crystal  space group  system  experimental value  functional  remark  result
HfZrGe  P4/nmm  -  -  GGA-PBEsol  -  lowest zone-centre optic mode frequency (negative when imaginary) 86.34 cm⁻¹; e-ph resistivity at 300 K (I ∥ ab) 29.05 μΩ-cm; 300 K lattice-scattering resistivity along c 36.01 μΩ-cm; λ 0.438; electron mean free path at 300 K 5.383 nm
K₂AcLaSe₄  P2/m  -  -  GGA-PBEsol  -  polycrystalline shear wave velocity 2.004 km s⁻¹; elastic Debye temperature θ_D 207.8 K
ScPtRhZn  I-4m2  -  -  HSE06  -  lowest zone-centre optic mode frequency (negative when imaginary) 143.1 cm⁻¹
ZrVNb2N4  Pmm2  on the lattice of ZrTaNb2N4  -  LAK  -  average DOS within approximately ±0.2 eV of the Fermi level 0.465 states/eV per atom
Ba₂IrNiO₆  Fm3̄m  -  -  LDA  doubtful  cell volume per atom 12.2 Å^3/atom
Pb₃ZnSTe₂Se  Pm  -2.4% [001] uniaxial strain  -  GGA-PBEsol  -  theoretical band-gap energy 0.47 eV
CdHg₂S₃  Cc  -  -  GGA-PBEsol  without LO-TO splitting  ω_max(Γ) 290 cm⁻¹
YAuSn  P63mc  -  -  GGA-PBEsol  without LO-TO splitting  ω_max(Γ) 184 cm⁻¹
Cs₂SrMgBi₂  P4̄m2  -  -  AM05  without LO-TO splitting  ω_max(Γ) 175 cm⁻¹
hexagonal-diamond Ge  P63/mmc  -  Ge (Fd-3m): volume = 22.63 Å³/atom (298 K, diffraction)  GGA-PBEsol  -  cell volume per atom 22.8 Å^3/atom
Sc₂HfIr₂  P3̄m1  -  -  SCAN  -  average DOS within approximately ±0.2 eV of the Fermi level 0.536 states/eV per atom
HfAgCu  I4mm  -  -  r²SCAN  -  calculated density 11.64 g/cc; ⟨d_NN⟩ 2.745 Å; a-axis length 3.371 Å; lattice parameter c 8.784 Å; mean Hf-site bond distance (CN = 10) 2.839 Å
Sc2Te  P63/mmc  -  -  WC  -  average DOS within approximately ±0.2 eV of the Fermi level 1.905 states/eV per atom
LiBeP  P4/nmm  -0.75% uniaxial strain along [001]  -  mBJ  -  electron band mass 0.35 m_e
TaCu  Cmcm  -  -  HSE06  -  lowest zone-centre optic mode frequency (negative when imaginary) 85.31 cm⁻¹
Hg₅Zn₂Se₇  I4̄m2  -  -  r²SCAN  -  cell volume per atom 27.4 Å^3/atom
Ni₂CuGa  I4̄m2  -  -  RPA@r²SCAN  -  formation enthalpy -0.21 eV atom⁻¹
AgIrS2  P-3m1  -  -  r²SCAN  doubtful  ⟨ε_∞⟩ 14.65; n_∞ (orientational average) 3.827
KRbAsOF₅  Imm2  -  -  AM05  -  electron band mass 0.92 m_e
CdZnSn₂O₆  R3  same cell size and shape as CoZnSn₂O₆  -  HSE06  -  theoretical minimum vertical band gap 3.504 eV
Y₂PtNi  P4/mmm  -  -  HSE12  without LO-TO splitting  ω_max(Γ) 200 cm⁻¹
TiAl4  I4/m  -  -  r²SCAN  -  calculated density 3.260 g/cc; ⟨d_NN⟩ 2.740 Å; a-axis length 6.450 Å; lattice parameter c 3.815 Å; mean Ti-site bond distance (CN = 12) 2.811 Å
Sr₃Bi₂Se₆  R3̄m  -1.5% [11̄00] uniaxial strain, lateral dimensions fixed  -  rVV10  -  lowest zone-centre optic mode frequency (negative when imaginary) 24.44 cm⁻¹
ZrSn₃Se₈  P2/m  -  -  rev-vdW-DF2  -  average DOS within approximately ±0.4 eV of the Fermi level 0.348 states/eV per atom
Sc₅AlN₆  Pmmm  -  -  SevenNet-0 (machine-learned potential)  -  lowest zone-centre optic mode frequency (negative when imaginary) -139.3 cm⁻¹
CdZnTe₂  R3m  -  -  Stillinger-Weber (force field)  -  cell volume per atom 31.0 Å^3/atom
InTe  R3m  -4.5% biaxial strain in the (0001) plane  -  PET-MAD-S 1.6+D3(BJ) (machine-learned potential)  without LO-TO splitting  ω_max(Γ) 223 cm⁻¹
Zr₂CuAs₄  P4̄m2  under biaxial strain of +1.5% in the (001) plane  -  r²SCAN+SOC  -  cell volume per atom 18.7 Å^3/atom
Sc₄GaC₂Sb  P6̄m2  -  -  MACE-MPA-0 (machine-learned potential)  -  lowest zone-centre optic mode frequency (negative when imaginary) 58.78 cm⁻¹
BaAgBi  P6₃/mmc  -  volume = 32.39 Å³/atom (diffraction)  r²SCAN  -  cell volume per atom 33.5 Å^3/atom
RbLiZnO₂  I4̄m2  -  -  r²SCAN  -  ⟨ε_∞⟩ 3.262; n_∞ (orientational average) 1.806; optical birefringence (extraordinary minus ordinary) -0.086
HfOsIrAl  F4̄3m  -  -  HSE06  -  theoretical band-gap energy 1.07 eV